Calculated properties

Formula	Space group	System	Method	Remark	Result	measured
S3Se2TeW3	Cm, #8	-	rev-vdW-DF2	-	formation energy per atom -0.65 eV/atom	-
TiTaO4	I41md	(110) surface, 9.5 Å film	HSEsol	-	net magnetic moment μ 0.17 Bohr magnetons per atom	-
GeSSeSn(11-20) surface	R3m, #160	t_film = 8.0 Å	PBE0@PBE	-	calculated Eg (direct) 2.263 eV	-
HfO8SiTiZr	I-4m2, #119	-	DFT (PBEsol)	-	formation energy per atom -3.21 eV/atom	-
ordered Cd0.25Zn0.75O	P3m1, #156	neutral oxygen vacancy defect (site 3 of 4), 32 atoms per supercell	HSE06@PBE	-	calculated largest spacing between adjacent energy levels near the Fermi level 1.985 eV; calculated energy gap between occupied and unoccupied states 1.985 eV	Cd0.25Zn0.75O (alloy, P63mc): band gap = 2.46 eV (film, near-band-edge luminescence)
RbSn2AsBr2	P-6m2	S substituting for Br, 1 in 8	DFT-LDA	doubtful	calculated largest spacing between adjacent energy levels near the Fermi level 0.305 eV	-
Ti4Si3Ge	Pmmm	Nb substituting for Ti (site 1 of 2), 12.5% Nb	DFT (PBEsol)	-	DOS near EF (about ±0.4 eV) 0.610 states/eV per atom	-
Hf4N3(100) surface	I4/mmm, #139	t_film = 4.5 Å	DFT (PBEsol)	-	work function φ 2.36 eV	-
Nb3AsP2	Imm2	Pb substituting for As (site 2 of 2), 25% Pb	DFT (PBEsol)	-	DOS near EF (about ±0.4 eV) 0.338 states/eV per atom	-
YIn3	-	(111) film, about 10 Å thick, with Mg for the outermost In	DFT (PBE)	-	calculated band gap Eg 0.00 eV	-
CNTi2	R-3m, #166	neutral oxygen interstitial defect, 28-site supercell, all Δμ = 0 relative to the elemental phases	revPBE	doubtful: it includes the strain energy of another functional's geometry	formation energy E_f 1.97 eV	-
hexagonal magnesium diboride	-	cadmium at the magnesium position, 1 in every 8 substituted	r2SCAN meta-GGA	-	DOS near EF (about ±0.4 eV) 0.201 states/eV per atom	-